First-principles data

At the LDA level, B-vanadium pentoxide [No. 15] shows a theoretical largest gap near E_F of 1.430 eV and a theoretical highest occupied to lowest unoccupied eigenvalue gap of 1.430 eV. Experiment gives V2O5 (orthorhombic layered (Pmmn)) an optical gap of 2.38 eV (optical reflectance).